Computed values

## Th₂MnAl₄ (Cmcm, No. 63)
r2SCAN meta-GGA results
maximum atomic magnetic moment μ_max: 3.80 μ_B
μ_0M_s: 0.00 T
absolute value of the spin polarization at E_F: 0.0 %
energy of the lowest non-ferromagnetic order relative to the ferromagnetic state: -115 meV per magnetic atom

## La₂Mn₂O₅ (Cmcm, No. 63)
r2SCAN+U results
maximum atomic magnetic moment μ_max: 4.06 μ_B
μ_0M_s: 0.00 T
energy of the lowest non-ferromagnetic order relative to the ferromagnetic state: -20 meV per magnetic atom

## KTiF₃ (I4/mcm, No. 140)
r2SCAN+rVV10 results
remark: the magnetic order is undecided
maximum atomic magnetic moment μ_max: 1.35 μ_B
μ_0M_s: 0.00 T

## Fe2CrSi (Fm-3m)
r2SCAN meta-GGA results
maximum atomic magnetic moment μ_max: 1.98 μ_B
μ_0M_s: 0.00 T
energy of the lowest non-ferromagnetic order relative to the ferromagnetic state: -21 meV per magnetic atom
expt.: saturation moment per atom 0.5125 μB (polycrystal, 5 K, saturation magnetisation)

## Na₃Cu₂OsO₆ (P1̄, No. 2)
r2SCAN meta-GGA results
maximum atomic magnetic moment μ_max: 1.31 μ_B
μ_0M_s: 0.00 T
energy of the lowest non-ferromagnetic order relative to the ferromagnetic state: -56 meV per magnetic atom

## cubic Cs2NaFeF6 (Fm-3m)
DFT (PBE) results
maximum atomic magnetic moment μ_max: 3.93 μ_B
μ_0M_s: 0.00 T
energy of the lowest non-ferromagnetic order relative to the ferromagnetic state: -1 meV per magnetic atom

## NaMnCrO₄ (P4₁22, No. 91)
r2SCAN+U results
maximum atomic magnetic moment μ_max: 2.77 μ_B
μ_0M_s: 0.92 T
energy of the lowest non-ferromagnetic order relative to the ferromagnetic state: 9 meV per magnetic atom

## Cr₃TiO₆ (P1, No. 1)
r2SCAN+rVV10 results
remark: the magnetic order is undecided
maximum atomic magnetic moment μ_max: 2.38 μ_B
μ_0M_s: 0.24 T
absolute value of the spin polarization at E_F: 100 %
energy of the lowest non-ferromagnetic order relative to the ferromagnetic state: -66 meV per magnetic atom

## NaBiFe2O5 (P4/mmm)
r2SCAN+U results
maximum atomic magnetic moment μ_max: 3.71 μ_B
μ_0M_s: 0.00 T
energy of the lowest non-ferromagnetic order relative to the ferromagnetic state: -303 meV per magnetic atom

## Cr₂Te₂I (Pnma, No. 62)
r2SCAN+rVV10 results
maximum atomic magnetic moment μ_max: 3.58 μ_B
μ_0M_s: 0.60 T
absolute value of the spin polarization at E_F: 100 %
energy of the lowest non-ferromagnetic order relative to the ferromagnetic state: 27 meV per magnetic atom

## LiCuMgF6 (P-31c)
r2SCAN meta-GGA results
maximum atomic magnetic moment μ_max: 1.25 μ_B
μ_0M_s: 0.00 T
energy of the lowest non-ferromagnetic order relative to the ferromagnetic state: -6.2 meV per magnetic atom

## CrThO₃ (Pnma, No. 62)
r2SCAN+U results
maximum atomic magnetic moment μ_max: 2.96 μ_B
μ_0M_s: 0.00 T
energy of the lowest non-ferromagnetic order relative to the ferromagnetic state: -21 meV per magnetic atom

## Cs₂AlVF₆ (I4/mmm, No. 139)
r2SCAN meta-GGA results
maximum atomic magnetic moment μ_max: 2.56 μ_B
μ_0M_s: 0.27 T
energy of the lowest non-ferromagnetic order relative to the ferromagnetic state: 0.0 meV per magnetic atom

## Pd₃V₂F₁₂ (R3̄, No. 148)
r2SCAN+U results
maximum atomic magnetic moment μ_max: 1.41 μ_B
μ_0M_s: 0.10 T

## RbMnCoH6 (Imma)
r2SCAN meta-GGA results
maximum atomic magnetic moment μ_max: 3.40 μ_B
μ_0M_s: 0.66 T
absolute value of the spin polarization at E_F: 100 %
energy of the lowest non-ferromagnetic order relative to the ferromagnetic state: 27 meV per magnetic atom

## potassium dithioferrate (KFeS₂) (R3̄c, No. 167)
r2SCAN meta-GGA results
maximum atomic magnetic moment μ_max: 3.32 μ_B
μ_0M_s: 0.00 T
energy of the lowest non-ferromagnetic order relative to the ferromagnetic state: -600 meV per magnetic atom
expt.: KFeS2 (phase not stated): ordered moment 2.37 μB (single crystal, for Fe, 77 K, neutron diffraction)

## Fe5B2 (Cmmm)
r2SCAN meta-GGA results
maximum atomic magnetic moment μ_max: 2.84 μ_B
μ_0M_s: 2.09 T
absolute value of the spin polarization at E_F: 9 %
energy of the lowest non-ferromagnetic order relative to the ferromagnetic state: 32 meV per magnetic atom

## Mn₂FeTiO₆ (P1, No. 1)
r2SCAN+U results
maximum atomic magnetic moment μ_max: 4.10 μ_B
energy of the lowest non-ferromagnetic order relative to the ferromagnetic state: -71 meV per magnetic atom

## ScMn₃FeIr₅ (I4₁md, No. 109)
r2SCAN meta-GGA results
maximum atomic magnetic moment μ_max: 3.64 μ_B
μ_0M_s: 0.00 T
absolute value of the spin polarization at E_F: 0.0 %
energy of the lowest non-ferromagnetic order relative to the ferromagnetic state: -284 meV per magnetic atom

## vanadium(III) oxybromide (VOBr) (I4/m, No. 87)
DFT (PBE) results
maximum atomic magnetic moment μ_max: 1.50 μ_B
μ_0M_s: 0.44 T
absolute value of the spin polarization at E_F: 100 %
energy of the lowest non-ferromagnetic order relative to the ferromagnetic state: 9 meV per magnetic atom

## WCl3 (R-3c)
r2SCAN+U results
maximum atomic magnetic moment μ_max: 1.88 μ_B
μ_0M_s: 0.00 T
energy of the lowest non-ferromagnetic order relative to the ferromagnetic state: -7 meV per magnetic atom

## Rb₂CuHgBr₆ (C2/c, No. 15)
r2SCAN+rVV10 results
maximum atomic magnetic moment μ_max: 0.49 μ_B
μ_0M_s: 0.00 T
energy of the lowest non-ferromagnetic order relative to the ferromagnetic state: -3 meV per magnetic atom

## CoVCl₆ (C2, No. 5)
r2SCAN+U results
maximum atomic magnetic moment μ_max: 2.65 μ_B
μ_0M_s: 0.00 T
energy of the lowest non-ferromagnetic order relative to the ferromagnetic state: -2 meV per magnetic atom

## BaNi2F6 (P4/mmm)
r2SCAN+U results
maximum atomic magnetic moment μ_max: 1.74 μ_B
μ_0M_s: 0.00 T
energy of the lowest non-ferromagnetic order relative to the ferromagnetic state: -64 meV per magnetic atom